Relaxed structures from a DFT study of Au on Sb's site in Sb2S3 (Pnma)

They can include metastable forms and reference structures, such as a clean host or a free molecule. Learned potentials proposed many of the starting structures, and made any amorphous part.

A periodic cell (AuS36Sb23, charge -1, atomic moments summing to 0.7 μB), relaxed in r2SCAN+rVV10 with forces of up to 0.11 eV/Å left:
60
Lattice="0 0 -11.2231 0 -11.4668 0 -11.522 0 0" pbc="T T T"
Sb -5.742 -6.958 -10.529
Sb -9.63 -6.946 -10.389
Sb -1.853 -6.941 -10.387
S -9.615 -1.434 -10.182
S -5.774 -1.439 -10.162
S -1.936 -1.434 -10.177
S -9.61 -9.241 -9.537
S -5.737 -9.216 -9.545
S -1.873 -9.24 -9.524
Sb -7.689 -2.552 -8.911
Sb -3.854 -2.552 -8.912
Sb -0.007 -2.528 -8.907
S -3.807 -6.291 -8.753
S -11.514 -6.274 -8.682
S -7.68 -6.299 -8.738
S -7.7 -0.53 -7.402
S -3.828 -0.529 -7.401
S -0.003 -0.497 -7.409
Sb -7.641 -8.326 -7.186
Sb -3.81 -8.304 -7.178
S -5.76 -3.406 -6.656
S -9.602 -3.417 -6.606
S -1.908 -3.42 -6.603
Au -11.505 -7.368 -6.453
S -5.733 -7.207 -5.989
S -9.264 -7.143 -5.757
S -2.221 -7.075 -5.765
Sb -9.609 -1.127 -5.655
Sb -1.935 -1.13 -5.653
Sb -5.771 -1.164 -5.619
Sb -7.674 -4.532 -4.863
Sb -3.818 -4.522 -4.859
Sb -11.512 -4.487 -4.834
S -11.506 -9.771 -4.719
S -7.665 -10.058 -4.601
S -3.833 -10.061 -4.601
S -7.668 -2.239 -3.886
S -3.849 -2.227 -3.883
S -11.516 -2.225 -3.841
Sb -5.748 -8.997 -3.284
Sb -9.553 -8.871 -3.335
Sb -1.939 -8.898 -3.311
S -5.747 -5.208 -3.098
S -9.58 -5.149 -3.112
S -1.916 -5.146 -3.112
S -9.594 -10.95 -1.858
S -5.744 -10.989 -1.798
S -1.89 -10.959 -1.844
Sb -5.736 -3.197 -1.584
Sb -9.568 -3.135 -1.568
Sb -1.901 -3.127 -1.573
S -11.501 -8.042 -1.082
S -7.664 -8.034 -1.045
S -3.82 -8.03 -1.03
S -11.494 -4.248 -0.353
S -7.657 -4.286 -0.318
S -3.799 -4.282 -0.321
Sb -11.482 -10.289 -0.075
Sb -7.7 -10.296 -0.055
Sb -3.749 -10.284 -0.009

A periodic cell (AuS36Sb23, charge +2), relaxed in HSE06 with forces of up to 0.11 eV/Å left:
60
Lattice="0 0 -11.2231 0 -11.4668 0 -11.522 0 0" pbc="T T T"
Sb -3.788 -10.31 -11.116
Sb -1.891 -7.107 -10.613
Sb -9.202 -6.61 -10.608
Sb -5.567 -6.877 -10.424
S -9.651 -1.434 -10.158
S -5.833 -1.444 -10.174
S -1.979 -1.435 -10.201
S -1.914 -9.341 -9.614
S -5.698 -9.217 -9.61
S -10.174 -8.491 -9.16
Sb -7.734 -2.522 -8.893
Sb -3.901 -2.517 -8.94
Sb -0.05 -2.492 -8.945
S -3.752 -6.394 -8.742
S -7.501 -6.284 -8.747
S -11.339 -6.919 -8.463
S -3.862 -0.568 -7.374
S -0.052 -0.552 -7.362
Sb -7.689 -8.381 -7.267
Sb -3.826 -8.432 -7.256
S -7.719 -0.566 -7.344
S -5.778 -3.459 -6.622
S -1.97 -3.466 -6.582
S -9.627 -3.447 -6.593
Au -11.491 -7.827 -6.287
S -5.744 -7.361 -6.033
S -9.257 -7.186 -5.837
S -2.216 -7.243 -5.833
Sb -1.953 -1.199 -5.701
Sb -9.608 -1.209 -5.631
Sb -5.799 -1.24 -5.6
Sb -3.848 -4.568 -4.875
Sb -7.71 -4.538 -4.891
Sb -0.02 -4.534 -4.807
S -7.679 -10.049 -4.654
S -11.497 -9.536 -4.672
S -3.886 -10.121 -4.423
S -7.705 -2.3 -3.897
S -3.912 -2.351 -3.844
S -0.025 -2.313 -3.838
Sb -5.806 -8.909 -3.505
Sb -9.474 -8.794 -3.307
Sb -2.024 -8.804 -3.205
S -5.8 -5.277 -3.148
S -9.612 -5.19 -3.123
S -1.936 -5.21 -3.122
S -9.589 -10.901 -1.964
S -1.809 -10.937 -1.877
S -5.897 -10.837 -1.762
Sb -5.723 -3.314 -1.662
Sb -9.632 -3.221 -1.58
Sb -1.925 -3.216 -1.599
S -11.496 -8.009 -1.142
S -3.746 -8.047 -0.975
S -7.74 -7.928 -0.921
Sb -0.014 -10.287 -0.254
S -7.718 -4.33 -0.304
S -3.826 -4.335 -0.335
S -0.019 -4.268 -0.328
Sb -7.68 -10.309 -0.198

A periodic cell (AuS36Sb23, charge +1, net moment 1 μB), relaxed in HSE06:
60
Lattice="0 0 -11.2231 0 -11.4668 0 -11.522 0 0" pbc="T T T"
Sb -3.807 -10.289 -11.106
Sb -1.771 -7.116 -10.643
Sb -9.195 -6.693 -10.618
Sb -5.513 -6.899 -10.435
S -1.968 -1.448 -10.179
S -9.662 -1.452 -10.147
S -5.835 -1.45 -10.148
S -1.917 -9.349 -9.646
S -5.68 -9.219 -9.61
S -10.118 -8.564 -9.194
Sb -7.734 -2.529 -8.87
Sb -3.908 -2.521 -8.905
Sb -0.051 -2.516 -8.929
S -7.501 -6.284 -8.771
S -11.332 -6.966 -8.651
S -3.724 -6.355 -8.748
S -3.854 -0.557 -7.368
S -0.049 -0.56 -7.366
S -7.742 -0.561 -7.345
Sb -7.697 -8.335 -7.22
Sb -3.813 -8.333 -7.2
S -1.969 -3.455 -6.568
S -9.633 -3.446 -6.576
S -5.787 -3.434 -6.639
Au -0.019 -7.661 -6.24
S -5.749 -7.3 -6.003
S -9.248 -7.13 -5.797
S -2.285 -7.149 -5.722
Sb -1.955 -1.189 -5.679
Sb -9.625 -1.198 -5.624
Sb -5.804 -1.232 -5.599
Sb -7.718 -4.531 -4.867
Sb -3.853 -4.548 -4.847
Sb -0.03 -4.522 -4.817
S -7.679 -10.05 -4.668
S -11.51 -9.687 -4.739
S -3.884 -10.142 -4.445
S -7.699 -2.278 -3.885
S -3.917 -2.305 -3.842
S -0.034 -2.299 -3.837
Sb -5.79 -8.949 -3.454
Sb -9.525 -8.841 -3.405
Sb -1.985 -8.889 -3.259
S -9.614 -5.174 -3.119
S -5.798 -5.247 -3.114
S -1.952 -5.178 -3.113
S -9.586 -10.926 -1.97
S -1.796 -10.992 -1.871
S -5.933 -10.904 -1.793
Sb -5.739 -3.283 -1.627
Sb -9.631 -3.205 -1.566
Sb -1.932 -3.189 -1.584
S -11.488 -8.049 -1.112
S -3.757 -8.08 -1.019
S -7.699 -7.952 -0.995
S -7.718 -4.311 -0.302
S -3.83 -4.309 -0.323
S -0.026 -4.282 -0.338
Sb -7.71 -10.301 -0.236
Sb -0.016 -10.347 -0.249

A periodic cell (AuS36Sb23), relaxed in HSE06:
60
Lattice="0 0 -11.2231 0 -11.4668 0 -11.522 0 0" pbc="T T T"
Sb -5.766 -6.964 -10.549
Sb -9.654 -7.012 -10.277
Sb -1.889 -7.018 -10.305
S -9.616 -1.471 -10.175
S -5.776 -1.461 -10.16
S -1.941 -1.469 -10.175
S -5.771 -9.255 -9.646
S -9.62 -9.304 -9.522
S -1.923 -9.303 -9.516
Sb -7.696 -2.542 -8.918
Sb -3.854 -2.543 -8.923
Sb -0.014 -2.524 -8.905
S -7.635 -6.389 -8.761
S -3.902 -6.378 -8.779
S -0.009 -6.414 -8.447
S -7.692 -0.57 -7.377
S -3.837 -0.572 -7.378
S -0.005 -0.548 -7.386
Sb -7.632 -8.398 -7.215
Sb -3.881 -8.373 -7.213
S -9.6 -3.423 -6.603
S -5.758 -3.431 -6.616
S -1.914 -3.428 -6.598
Au -0.006 -7.745 -6.464
S -5.764 -7.252 -6.006
S -9.302 -7.196 -5.906
S -2.226 -7.144 -5.911
Sb -9.589 -1.171 -5.66
Sb -1.94 -1.172 -5.666
Sb -5.765 -1.203 -5.605
Sb -7.669 -4.535 -4.873
Sb -3.822 -4.533 -4.871
S -0.012 -9.468 -4.791
Sb -11.506 -4.498 -4.838
S -7.685 -10.02 -4.559
S -3.872 -10.023 -4.565
S -11.52 -2.283 -3.861
S -7.677 -2.286 -3.901
S -3.845 -2.284 -3.898
Sb -5.78 -8.979 -3.319
Sb -9.519 -8.794 -3.253
Sb -2.041 -8.812 -3.254
S -9.583 -5.175 -3.137
S -5.753 -5.193 -3.139
S -1.914 -5.175 -3.139
S -9.67 -10.894 -1.928
S -1.886 -10.9 -1.916
S -5.774 -10.92 -1.779
Sb -9.582 -3.22 -1.568
Sb -5.741 -3.238 -1.587
Sb -1.898 -3.218 -1.571
S -0.014 -8.043 -1.067
S -7.768 -8.033 -1.003
S -3.776 -8.025 -0.988
S -11.499 -4.3 -0.344
S -7.655 -4.307 -0.327
S -3.817 -4.314 -0.334
Sb -0.013 -10.294 -0.151
Sb -7.737 -10.293 -0.061
Sb -3.816 -10.29 -0.039

A periodic cell (AuS36Sb23, charge -1, net moment 1 μB), relaxed in HSE06:
60
Lattice="0 0 -11.2231 0 -11.4668 0 -11.522 0 0" pbc="T T T"
Sb -5.76 -6.993 -10.555
Sb -9.662 -6.972 -10.321
Sb -1.865 -6.979 -10.34
S -9.619 -1.471 -10.163
S -1.942 -1.468 -10.161
S -5.777 -1.465 -10.138
S -9.614 -9.272 -9.559
S -5.77 -9.249 -9.61
S -1.923 -9.271 -9.547
Sb -7.695 -2.544 -8.895
Sb -3.859 -2.546 -8.899
Sb -0.016 -2.529 -8.902
S -7.67 -6.354 -8.759
S -3.867 -6.345 -8.778
S -0.007 -6.422 -8.594
S -7.704 -0.563 -7.373
S -3.831 -0.566 -7.372
S -0.006 -0.552 -7.379
Sb -7.658 -8.31 -7.151
Sb -3.853 -8.292 -7.157
S -9.603 -3.422 -6.591
S -5.763 -3.415 -6.631
S -1.915 -3.425 -6.585
Au -0.007 -7.71 -6.475
S -5.757 -7.21 -5.975
S -9.28 -7.138 -5.793
S -2.248 -7.093 -5.803
Sb -9.593 -1.162 -5.65
Sb -1.943 -1.161 -5.651
Sb -5.767 -1.201 -5.597
Sb -7.682 -4.541 -4.863
Sb -3.817 -4.537 -4.863
S -0.011 -9.636 -4.774
Sb -11.509 -4.506 -4.841
S -3.863 -10.053 -4.578
S -7.689 -10.048 -4.567
S -7.671 -2.274 -3.895
S -3.853 -2.268 -3.894
S 0.001 -2.281 -3.861
Sb -5.775 -9.017 -3.277
Sb -9.553 -8.862 -3.299
Sb -2.001 -8.881 -3.302
S -9.581 -5.154 -3.126
S -5.754 -5.192 -3.119
S -1.922 -5.152 -3.13
S -9.651 -10.927 -1.884
S -1.9 -10.932 -1.876
S -5.768 -10.976 -1.784
Sb -9.575 -3.186 -1.571
Sb -5.742 -3.226 -1.592
Sb -1.906 -3.183 -1.576
S -7.701 -8.065 -1.05
S -0.013 -8.052 -1.069
S -3.835 -8.056 -1.033
S -11.501 -4.27 -0.359
S -7.659 -4.288 -0.33
S -3.815 -4.289 -0.335
Sb -7.74 -10.292 -0.054
Sb -0.011 -10.288 -0.117
Sb -3.811 -10.288 -0.036

A periodic cell (AuS36Sb23, charge -2), relaxed in HSE06:
60
Lattice="0 0 -11.2231 0 -11.4668 0 -11.522 0 0" pbc="T T T"
Sb -5.739 -7.018 -10.562
Sb -9.658 -6.926 -10.455
Sb -1.823 -6.927 -10.468
S -9.622 -1.474 -10.15
S -5.778 -1.486 -10.125
S -1.938 -1.476 -10.143
S -9.593 -9.211 -9.591
S -1.912 -9.21 -9.585
S -5.75 -9.206 -9.53
S -11.514 -6.298 -8.863
Sb -7.694 -2.553 -8.875
Sb -3.866 -2.56 -8.875
Sb -0.015 -2.55 -8.9
S -7.711 -6.305 -8.775
S -3.793 -6.297 -8.792
S -7.71 -0.564 -7.376
S -3.831 -0.569 -7.375
S -0.007 -0.572 -7.373
Sb -7.68 -8.245 -7.189
Sb -3.795 -8.233 -7.2
S -5.766 -3.409 -6.654
S -9.603 -3.433 -6.579
S -1.912 -3.433 -6.579
Au -11.498 -7.107 -6.352
S -5.739 -7.223 -5.997
S -9.246 -7.148 -5.656
S -2.237 -7.122 -5.675
Sb -9.615 -1.161 -5.632
Sb -5.774 -1.2 -5.615
Sb -1.941 -1.164 -5.629
Sb -7.691 -4.559 -4.854
Sb -3.809 -4.563 -4.854
Sb -11.513 -4.478 -4.829
S -11.521 -10.065 -4.606
S -7.702 -10.109 -4.576
S -3.831 -10.119 -4.585
S -7.663 -2.274 -3.895
S -3.86 -2.273 -3.903
S 0 -2.215 -3.843
Sb -9.607 -8.993 -3.37
Sb -1.931 -9.018 -3.366
Sb -5.768 -9.077 -3.241
S -5.746 -5.208 -3.101
S -9.576 -5.132 -3.121
S -1.929 -5.129 -3.12
S -9.59 -10.978 -1.776
S -5.757 -11.045 -1.78
S -1.918 -10.984 -1.768
Sb -5.739 -3.222 -1.601
Sb -9.56 -3.136 -1.599
Sb -1.918 -3.132 -1.595
S -11.515 -8.072 -1.056
S -7.616 -8.108 -1.09
S -3.888 -8.105 -1.082
S -11.5 -4.216 -0.403
S -7.663 -4.27 -0.346
S -3.808 -4.267 -0.341
Sb -11.505 -10.285 -0.028
Sb -7.726 -10.31 -0.046
Sb -3.773 -10.301 -0.022

A periodic cell (AuS36Sb23, charge +2), relaxed in DD-RSH-CAM:
60
Lattice="0 0 -11.2231 0 -11.4668 0 -11.522 0 0" pbc="T T T"
Sb -3.789 -10.312 -11.119
Sb -1.887 -7.104 -10.609
Sb -9.204 -6.608 -10.611
Sb -5.568 -6.879 -10.426
S -9.653 -1.433 -10.159
S -5.835 -1.445 -10.179
S -1.981 -1.435 -10.203
S -1.911 -9.343 -9.614
S -5.7 -9.219 -9.602
S -10.174 -8.494 -9.163
Sb -7.735 -2.526 -8.893
Sb -3.903 -2.521 -8.941
Sb -0.052 -2.496 -8.945
S -3.75 -6.389 -8.741
S -7.501 -6.279 -8.745
S -11.334 -6.922 -8.478
S -3.864 -0.568 -7.376
S -0.049 -0.549 -7.365
Sb -7.696 -8.378 -7.264
Sb -3.821 -8.429 -7.252
S -7.718 -0.565 -7.346
S -5.778 -3.464 -6.621
S -1.972 -3.47 -6.582
S -9.626 -3.447 -6.592
Au -11.491 -7.831 -6.287
S -5.746 -7.36 -6.032
S -9.25 -7.172 -5.827
S -2.225 -7.228 -5.822
Sb -1.953 -1.198 -5.701
Sb -9.608 -1.204 -5.629
Sb -5.799 -1.237 -5.6
Sb -3.848 -4.573 -4.875
Sb -7.712 -4.541 -4.892
Sb -0.02 -4.533 -4.807
S -7.681 -10.053 -4.66
S -11.498 -9.558 -4.67
S -3.884 -10.129 -4.427
S -7.706 -2.299 -3.896
S -3.911 -2.35 -3.845
S -0.027 -2.309 -3.837
Sb -5.805 -8.909 -3.514
Sb -9.48 -8.795 -3.31
Sb -2.02 -8.804 -3.21
S -5.801 -5.279 -3.149
S -9.612 -5.188 -3.12
S -1.937 -5.209 -3.12
S -9.586 -10.905 -1.964
S -1.812 -10.939 -1.874
S -5.894 -10.84 -1.764
Sb -5.722 -3.312 -1.663
Sb -9.631 -3.213 -1.578
Sb -1.925 -3.211 -1.597
S -11.495 -8.008 -1.144
S -3.748 -8.045 -0.976
S -7.735 -7.927 -0.926
Sb -0.011 -10.288 -0.25
S -7.717 -4.329 -0.3
S -3.825 -4.336 -0.332
S -0.019 -4.267 -0.326
Sb -7.677 -10.31 -0.194

A periodic cell (AuS36Sb23, charge +1, net moment 1 μB), relaxed in DD-RSH-CAM:
60
Lattice="0 0 -11.2231 0 -11.4668 0 -11.522 0 0" pbc="T T T"
Sb -3.8 -10.303 -11.123
Sb -1.791 -7.109 -10.643
Sb -9.206 -6.688 -10.623
Sb -5.517 -6.907 -10.451
S -9.664 -1.45 -10.152
S -5.837 -1.45 -10.153
S -1.975 -1.448 -10.183
S -1.914 -9.351 -9.647
S -5.686 -9.223 -9.605
S -10.118 -8.577 -9.2
Sb -7.737 -2.532 -8.872
Sb -3.911 -2.526 -8.908
Sb -0.054 -2.51 -8.93
S -3.724 -6.358 -8.753
S -7.503 -6.287 -8.777
S -11.321 -6.973 -8.674
S -7.741 -0.557 -7.351
S -3.859 -0.557 -7.37
S -0.051 -0.562 -7.357
Sb -7.697 -8.328 -7.216
Sb -3.81 -8.333 -7.199
S -1.97 -3.458 -6.565
S -9.635 -3.446 -6.574
S -5.789 -3.433 -6.64
Au -0.012 -7.633 -6.22
S -5.747 -7.307 -6.001
S -9.23 -7.121 -5.777
S -2.294 -7.137 -5.713
Sb -1.96 -1.187 -5.672
Sb -9.622 -1.192 -5.621
Sb -5.806 -1.222 -5.602
Sb -7.721 -4.53 -4.866
Sb -3.854 -4.556 -4.846
Sb -0.031 -4.518 -4.81
S -7.677 -10.053 -4.674
S -11.506 -9.71 -4.717
S -3.882 -10.145 -4.452
S -7.702 -2.272 -3.878
S -3.918 -2.305 -3.84
S -0.035 -2.288 -3.836
Sb -5.792 -8.941 -3.464
Sb -9.526 -8.85 -3.393
Sb -1.975 -8.887 -3.268
S -5.801 -5.257 -3.109
S -9.617 -5.174 -3.117
S -1.951 -5.181 -3.11
S -9.581 -10.933 -1.96
S -1.817 -10.993 -1.87
S -5.906 -10.903 -1.796
Sb -5.739 -3.283 -1.633
Sb -9.628 -3.204 -1.565
Sb -1.937 -3.187 -1.581
S -11.484 -8.05 -1.12
S -3.76 -8.088 -1.03
S -7.687 -7.947 -1.005
S -7.721 -4.314 -0.297
S -3.831 -4.308 -0.319
S -0.026 -4.274 -0.333
Sb -7.684 -10.299 -0.24
Sb -0.022 -10.347 -0.241

A periodic cell (AuS36Sb23), relaxed in DD-RSH-CAM:
60
Lattice="0 0 -11.2231 0 -11.4668 0 -11.522 0 0" pbc="T T T"
Sb -5.766 -6.963 -10.548
Sb -9.653 -7.009 -10.282
Sb -1.889 -7.016 -10.31
S -9.616 -1.469 -10.177
S -5.777 -1.46 -10.165
S -1.942 -1.467 -10.177
S -5.771 -9.257 -9.641
S -9.62 -9.303 -9.523
S -1.922 -9.303 -9.516
Sb -7.696 -2.546 -8.92
Sb -3.856 -2.547 -8.925
Sb -0.014 -2.529 -8.906
S -7.637 -6.385 -8.759
S -3.9 -6.373 -8.778
S -0.01 -6.415 -8.461
S -7.691 -0.57 -7.379
S -3.838 -0.571 -7.38
S -0.005 -0.547 -7.388
Sb -7.636 -8.398 -7.21
Sb -3.877 -8.37 -7.207
S -9.6 -3.424 -6.602
S -5.758 -3.436 -6.616
S -1.914 -3.431 -6.599
Au -0.006 -7.75 -6.468
S -5.765 -7.25 -6.002
S -9.296 -7.187 -5.896
S -2.232 -7.132 -5.9
Sb -9.589 -1.168 -5.658
Sb -1.94 -1.17 -5.664
Sb -5.765 -1.203 -5.606
Sb -7.67 -4.536 -4.875
Sb -3.82 -4.535 -4.871
S -0.011 -9.489 -4.787
Sb -11.506 -4.498 -4.838
S -7.687 -10.024 -4.563
S -3.871 -10.028 -4.57
S -7.678 -2.283 -3.9
S -3.845 -2.281 -3.898
S 0.001 -2.279 -3.86
Sb -5.78 -8.978 -3.323
Sb -9.523 -8.793 -3.257
Sb -2.037 -8.812 -3.258
S -9.583 -5.174 -3.134
S -5.753 -5.196 -3.138
S -1.914 -5.175 -3.136
S -9.669 -10.897 -1.929
S -1.888 -10.903 -1.915
S -5.775 -10.921 -1.781
Sb -9.58 -3.215 -1.565
Sb -5.739 -3.235 -1.586
Sb -1.898 -3.213 -1.569
S -0.014 -8.041 -1.068
S -7.767 -8.033 -1.005
S -3.778 -8.023 -0.989
S -11.497 -4.301 -0.343
S -7.652 -4.308 -0.323
S -3.816 -4.317 -0.331
Sb -7.738 -10.295 -0.06
Sb -0.014 -10.296 -0.15
Sb -3.816 -10.292 -0.038

A periodic cell (AuS36Sb23, charge -1, net moment 1 μB), relaxed in DD-RSH-CAM:
60
Lattice="0 0 -11.2231 0 -11.4668 0 -11.522 0 0" pbc="T T T"
Sb -5.76 -6.991 -10.554
Sb -9.659 -6.969 -10.329
Sb -1.868 -6.976 -10.347
S -9.619 -1.469 -10.166
S -1.943 -1.466 -10.164
S -5.778 -1.463 -10.142
S -9.614 -9.272 -9.56
S -5.77 -9.25 -9.606
S -1.922 -9.271 -9.547
Sb -7.695 -2.548 -8.896
Sb -3.861 -2.55 -8.9
Sb -0.017 -2.533 -8.904
S -7.671 -6.35 -8.757
S -3.866 -6.341 -8.776
S -0.008 -6.411 -8.611
S -7.704 -0.562 -7.375
S -3.831 -0.565 -7.374
S -0.006 -0.551 -7.381
Sb -3.852 -8.292 -7.153
Sb -7.658 -8.31 -7.148
S -9.603 -3.424 -6.591
S -5.763 -3.417 -6.632
S -1.914 -3.427 -6.586
Au -0.007 -7.728 -6.491
S -5.757 -7.208 -5.972
S -9.274 -7.135 -5.784
S -2.253 -7.088 -5.793
Sb -9.593 -1.16 -5.649
Sb -5.768 -1.199 -5.598
Sb -1.943 -1.16 -5.65
Sb -7.681 -4.542 -4.863
Sb -3.816 -4.538 -4.864
S -0.011 -9.654 -4.767
Sb -11.509 -4.505 -4.841
S -7.69 -10.051 -4.57
S -3.863 -10.057 -4.581
S -7.671 -2.271 -3.894
S -3.853 -2.264 -3.893
S 0 -2.278 -3.859
Sb -5.776 -9.015 -3.279
Sb -9.554 -8.862 -3.3
Sb -2 -8.881 -3.303
S -9.581 -5.153 -3.124
S -5.753 -5.194 -3.116
S -1.922 -5.152 -3.127
S -9.65 -10.93 -1.883
S -1.902 -10.935 -1.875
S -5.769 -10.977 -1.783
Sb -9.573 -3.181 -1.569
Sb -5.741 -3.223 -1.59
Sb -1.906 -3.177 -1.574
S -7.699 -8.065 -1.052
S -0.013 -8.05 -1.07
S -3.838 -8.055 -1.034
S -11.499 -4.271 -0.357
S -7.658 -4.29 -0.326
S -3.814 -4.291 -0.331
Sb -7.74 -10.295 -0.052
Sb -0.012 -10.29 -0.115
Sb -3.812 -10.291 -0.034

A periodic cell (AuS36Sb23, charge -2), relaxed in DD-RSH-CAM:
60
Lattice="0 0 -11.2231 0 -11.4668 0 -11.522 0 0" pbc="T T T"
Sb -5.739 -7.017 -10.561
Sb -9.654 -6.925 -10.463
Sb -1.827 -6.926 -10.476
S -9.622 -1.471 -10.153
S -5.779 -1.485 -10.128
S -1.939 -1.473 -10.146
S -9.594 -9.21 -9.592
S -1.911 -9.21 -9.584
S -5.75 -9.208 -9.528
S -11.515 -6.287 -8.878
Sb -7.695 -2.558 -8.876
Sb -3.866 -2.564 -8.876
Sb -0.015 -2.553 -8.9
S -7.713 -6.303 -8.772
S -3.792 -6.294 -8.79
S -7.71 -0.562 -7.379
S -3.832 -0.567 -7.378
S -0.008 -0.568 -7.376
Sb -7.679 -8.248 -7.185
Sb -3.796 -8.235 -7.197
S -5.766 -3.412 -6.657
S -9.604 -3.435 -6.579
S -1.911 -3.435 -6.579
Au -11.498 -7.131 -6.362
S -5.739 -7.223 -5.993
S -2.252 -7.121 -5.662
S -9.231 -7.148 -5.643
Sb -9.613 -1.158 -5.635
Sb -5.774 -1.199 -5.616
Sb -1.942 -1.161 -5.632
Sb -7.69 -4.559 -4.854
Sb -3.81 -4.564 -4.855
Sb -11.512 -4.473 -4.825
S -11.52 -10.064 -4.611
S -7.702 -10.116 -4.578
S -3.832 -10.126 -4.587
S -7.664 -2.268 -3.894
S -3.86 -2.269 -3.902
S -0.001 -2.214 -3.843
Sb -9.604 -8.992 -3.37
Sb -1.933 -9.018 -3.367
Sb -5.769 -9.075 -3.243
S -5.745 -5.212 -3.097
S -9.576 -5.13 -3.118
S -1.928 -5.126 -3.118
S -9.591 -10.982 -1.776
S -5.756 -11.046 -1.778
S -1.917 -10.988 -1.768
Sb -5.739 -3.219 -1.6
Sb -9.556 -3.129 -1.595
Sb -1.919 -3.125 -1.591
S -11.515 -8.068 -1.059
S -7.614 -8.109 -1.092
S -3.891 -8.106 -1.084
S -11.499 -4.215 -0.4
S -7.661 -4.273 -0.342
S -3.807 -4.269 -0.337
Sb -11.506 -10.284 -0.026
Sb -7.726 -10.313 -0.042
Sb -3.774 -10.304 -0.019
